tetragonal CdInAlSe₄ in I-4 by PBEsol → cell volume per atom 27 Å³ per atom
KZnN3O6 in R3 by CAM-B3LYP → cell volume per atom 12 Å³ per atom
BaAu4Sn in F-43m by PET-OMat-S (machine-learned potential) → cell volume per atom 23 Å³ per atom
tetragonal CoAg₇ in I4/mmm by SevenNet-0 (machine-learned potential) → cell volume per atom 17 Å³ per atom
Ru2CoAl in P4/mmm by PET-OMat-S (machine-learned potential) → cell volume per atom 13 Å³ per atom
monoclinic C₁₄H₂₄Si₂ in C2/m by MACE-MPA-0+D3(BJ) (machine-learned potential) → cell volume per atom 10 Å³ per atom; vs lab value: volume 10.27 Å³/atom (173 K, diffraction)
hexagonal TiAuAl in P6₃/mmc by r2SCAN → cell volume per atom 16 Å³ per atom
TiW3C2N2 in P3m1 by r2SCAN → cell volume per atom 10 Å³ per atom
trigonal CaLaPd₂Pb₂ in P-3m1 by HSE06 → cell volume per atom 24 Å³ per atom
hexagonal YPt₂Si in P6₃/mmc by r2SCAN → cell volume per atom 18 Å³ per atom
monoclinic Cu₃AgCd₂Si₂O₄Te₄ in C2 by MACE-MPA-0 (machine-learned potential) (remark: doubtful: it relaxed to a cell whose proportions differ from the given one's by over 8%) → cell volume per atom 26 Å³ per atom
In2Ga2PAs3 in Cc, P1 order with 58% unlike pairs by HSE06 → cell volume per atom 25 Å³ per atom
orthorhombic C₄H₁₁NO₂Se in Pmn2₁ by rVV10 → cell volume per atom 9 Å³ per atom
AlSI in P21/m by rev-vdW-DF2 → cell volume per atom 30 Å³ per atom
monoclinic molybdenum diarsenide in C2/m, biaxially strained by +2% in the (010) plane by PET-MAD-S 1.6 (machine-learned potential) → cell volume per atom 18 Å³ per atom; vs lab value: unstrained MoAs2 (C2): volume 16.77 Å³/atom (diffraction)
tetragonal Ba₂CdN₂ in I4/mmm, under uniaxial strain of -0.5% in the [110] direction by PBEsol → cell volume per atom 23 Å³ per atom
zinc-blende AlAs in F-43m by GFN1-xTB (tight binding) → cell volume per atom 22 Å³ per atom; vs lab value: volume 22.67 Å³/atom (diffraction)
cubic CdSnBi₂ in Fm-3m by MACE-MPA-0 (machine-learned potential) → cell volume per atom 29 Å³ per atom
W2Co2NiRh in C2, -0.8% biaxial strain in the (001) plane by HSE06 → cell volume per atom 12 Å³ per atom
tetragonal Cr₄BC in P4/mbm by HSE06 → cell volume per atom 9 Å³ per atom
monoclinic La₃B₂C₂N₂ in C2/m, biaxially strained by +1% in the (100) plane by PBEsol → cell volume per atom 16 Å³ per atom
tetragonal FeGa₄Al in I4/mcm, under uniaxial strain of +1% in the [110] direction by PBEsol → cell volume per atom 15 Å³ per atom
tetragonal AgGa₂PSe₂ in I-4m2 by MACE-MPA-0 (machine-learned potential) → cell volume per atom 24 Å³ per atom
W2CoAg in Pmm2, at 6 GPa by PBEsol → cell volume per atom 14 Å³ per atom
hexagonal Cs₄K₂SbP in P-6m2 by r²SCAN0 → cell volume per atom 46 Å³ per atom
monoclinic Ca₄SnGeTe₆ in C2/m by LDA → cell volume per atom 30 Å³ per atom
rhombohedral metallic rhodium in R-3m, at a pressure of 6 GPa by r2SCAN → cell volume per atom 14 Å³ per atom; vs lab value: Rh (Fm-3m) at ambient pressure: volume 13.75 Å³/atom (diffraction)
β1-Cu₃Al, biaxially strained by +0.75% in the (110) plane by SCAN+rVV10 → cell volume per atom 12 Å³ per atom
KBa2O6I in R-3, -0.8% uniaxial strain along [11-20] by PBEsol → cell volume per atom 16 Å³ per atom
trigonal Pd₂BiTe₃ in P-3m1 by PET-OMat-S (machine-learned potential) → cell volume per atom 26 Å³ per atom
Ti4Mn3Fe in I4/mmm, -1.6% uniaxial strain along [001] by PBEsol → cell volume per atom 12 Å³ per atom
trigonal Al₉Y₃N₂ in P-3m1 by PBEsol → cell volume per atom 18 Å³ per atom